{"compound": "ordered AgTa0.5Nb0.5O3", "space_group": "P4/m", "method": "revPBE", "theoretical energy gap [eV]": 1.39}
{"compound": "rutile HfO2", "system": "uniaxial strain ε = -2% along [100]", "method": "HSE06 hybrid DFT", "theoretical Eg (direct) [eV]": 5.709, "experiment": "unstrained HfO2 (monoclinic, P21/c): smallest direct gap = 5.61 eV (powder, 300 K, diffuse reflectance)"}
{"compound": "PbSb2O6", "space_group": "R3", "method": "PBE+D3(BJ)", "electron band mass [mₑ]": 1.04}
{"compound": "LiCaPb", "space_group": "P-6m2", "method": "r2SCAN meta-GGA", "lowest zone-center optical phonon frequency (negative if imaginary) [cm⁻¹]": 50.21}
{"compound": "Be2LiGe2", "space_group": "P4/nmm", "method": "PBEsol+D3", "remark": "doubtful", "density of states within about 0.2 eV of the Fermi energy [states/eV per atom]": 0.201}
{"compound": "PbTiSr2O6", "space_group": "I4/m", "method": "MACE-MPA-0 (machine-learned potential)", "remark": "without LO-TO splitting", "highest Γ-point phonon frequency [cm⁻¹]": 704}
{"compound": "Sn2Pb3Se2Te3", "space_group": "I4mm", "method": "r2SCAN meta-GGA", "volume per atom [Å³/atom]": 31.9}
{"compound": "AlAgSSe", "space_group": "R3m", "system": "under biaxial strain of +3% in the (0001) plane, other dimensions fixed", "method": "PET-OMAD-S+D3(BJ) (machine-learned potential)", "lowest zone-center optical phonon frequency (negative if imaginary) [cm⁻¹]": 52.08}